First-principles data

Crystal  Symmetry  Case  measured  Method  Volume [Å³ per atom]
breithauptite (NiSb)  P63/mmc  -0.75% biaxial strain in the (0001) plane  unstrained NiSb (P63/mmc): volume 17.28 Å³/atom (diffraction)  PET-OMat-S (machine-learned potential)  17.4